Computed values

crystal & space group & system & theory & V/N [Å³/atom] & lab value \\
\hline
Cu$_{2}$LiKBr$_{6}$ & I$\bar{4}$m2 & at a pressure of 1.5 GPa & DFT-r2SCAN & 25.5 & - \\
MoWS$_{4}$ & P$\bar{6}$m2 & under uniaxial strain of +2.4% in the [0001] direction & optB88-vdW & 18.9 & - \\
ZrTiO4 & P-4m2 & at 2 GPa & DFT-PBEsol & 10.3 & - \\
TaSi4C3Ge2 & P3m1 & at 2 GPa & rVV10 & 14.4 & - \\
calcite-type nickel carbonate & - & collinear AFM, moments changing sign from one (10$\bar{1}$0) plane to the next & DFT-r2SCAN & 8.9 & NiCO3 (R-3c): volume = 8.98 Å³/atom (diffraction) \\
Al$_{2}$PAs & P2$_{1}$3 & - & PET-OMAD-S (machine-learned potential) & 19.8 & - \\
NbN & Fm-3m & - & SevenNet-l3i5 (machine-learned potential) & 11.0 & volume = 10.52 Å³/atom (diffraction) \\
Ni$_{3}$Pd$_{3}$FeMn & P$\bar{4}$m2 & - & SevenNet-l3i5 (machine-learned potential) & 12.8 & - \\